{"formula": "CsCl-type InPd", "xc": "PBEsol", "lattice constant a [Å]": 3.248, "density [g/cm³]": 10.72, "mean distance to the nearest neighbour [Å]": 2.813, "shortest distance from Pd to its first shell of neighbours [Å]": 2.813, "longest distance from Pd to its first shell of neighbours [Å]": 2.813, "expt.": "a = 3.243 Å"}
{"formula": "rock-salt CHf", "sg": "Fm-3m", "xc": "revPBE", "remark": "without LO-TO splitting", "highest zone-center phonon [cm-1]": 417}